Sn2GeSi9 (P31m), neutral Cu interstitial, 36-atom cell, from the pure elements
functional: DFT-PBEsol
formation enthalpy: 1.0 eV

lithium zinc phosphide, (110)-oriented film, about 14 Å thick, with In for the outermost Li
functional: HSE06@PBE
theoretical direct gap Eg,dir: 1.444 eV

I-copper tungsten sulfide, two-dimensional (2D) nanosheet, 4 layers
functional: HSE03
theoretical bandgap energy: 2.2 eV
measured: bulk Cu2WS4 (I-42m): band gap 2.1 eV (powder, diffuse reflectance)

fcc gold, V(Au)^{×}, 27-atom cell
functional: WC
remark: doubtful
average DOS within approximately ±0.4 eV of the Fermi level: 0.347 states/eV per atom

IrAl2 (P4/mmm), Sn(Al), 1 in 16
functional: vdW-DF-cx
average DOS within approximately ±0.4 eV of the Fermi level: 0.337 states/eV per atom

Mo3SeS5, Br substituting for S (site 1 of 3) in a sheet, 5% Br
functional: DFT-PBEsol
out-of-plane distance between the outermost atoms: 3.420 Å
average distance from the dopant site to its 3 nearest neighbors: 2.619 Å
ΔA_atom/A_atom: 0.445 %

Pb7S6Se (C2/m)
functional: DFT-PBE
compression modulus: 52 GPa

NiSi, (001) film, about 8 Å thick
functional: DFT (r2SCAN)
average DOS within approximately ±0.2 eV of the Fermi level: 0.482 states/eV per atom

SnSSe (P63mc), neutral S-on-Se antisite, under +1.6% of biaxial strain in the (0001) plane (on the ordered crystal's own axes), 24-atom cell, from the pure elements
functional: DFT (LDA)
remark: doubtful: it includes the strain energy of another functional's geometry
formation enthalpy: -0.2 eV

ordered Ga0.2Al0.8As (Imm2)
functional: AM05
remark: doubtful: it includes the strain energy of another functional's geometry
E_form: -0.4 eV atom⁻¹

ordered Mg2Si0.75Ge0.25 (Pm-3m)
functional: DFT-PBE
E_form: -0.2 eV atom⁻¹

fluorite cadmium fluoride, (110) facet, 21.0 Å film
functional: DFT-PBEsol
valence band maximum below the vacuum level: 7.4 eV
measured: CdF2 (Fm-3m): ionisation energy 11.7 eV (photoemission threshold, UPS)

Ni3Sn-type ZrNi3, Hf(Zr), 16.7% Hf
functional: DFT (r2SCAN)
average DOS within approximately ±0.4 eV of the Fermi level: 0.333 states/eV per atom

Y2Sc2InN5 (I4/mmm)
functional: DFT (LDA)
remark: doubtful: the gap is so narrow that the bands may be inverted
electron effective mass m*: 0.23 m_e

BiSb3Se2Te4 (Cm)
functional: r2SCAN+D3(BJ)
volume per atom: 31 Å³ per atom

ferroelectric LiTaO3 (R3c), neutral Ta-on-Li antisite, 40-atom cell
functional: DFT-PBEsol
remark: doubtful
maximum atom-resolved spin moment: 0.675 μB